Simulation summary

crystal & space group & system & theory & remark & result & measured \\
\hline
Zr3NbGa2C2 & P-3m1 & - & PBEsol+DMFT & - & maximum PM-phase persistent d-shell moment 0.048 Bohr magnetons; largest instantaneous d-electron local moment 1.696 Bohr magnetons; mass enhancement m*/m 1.030 & - \\
UPd₅Al₂ & I4/mmm, tetragonal & under biaxial strain of +2.25% in the (110) plane & vdW-DF-cx & - & magnetic moment per atom 0.3 μB per atom & - \\
Ta₂NbW₅ & Fmmm, orthorhombic & - & DFT-r2SCAN & - & density of electronic states g(E) within roughly 0.4 eV on either side of the Fermi level 0.523 states/eV per atom & - \\
LaCo₂B₂ & I4/mmm, tetragonal & - & OFR2 & - & calculated bandgap energy 0.0 eV & band gap = 0 eV (metallic, no gap) \\
scheelite-type BaWO₄ & I4₁/a, tetragonal & [001], [110] shear strain component = +4.5% & mBEEF & doubtful & mh* (harmonic average over directions) 3.401 m_e & - \\
Ga6PAs5 & R3 & - & SCAN & - & electron effective mass m* 0.06 m_e & - \\
ZrIr₃Ga₂ & P4/mmm, tetragonal & 5 GPa & DFT-r2SCAN & - & mean atomic volume 15 A^3/atom & - \\
Cr₃Se₄ & P1̄, triclinic & - & PET-OMat-S (machine-learned potential) & doubtful & E_f -0.5 eV/atom & - \\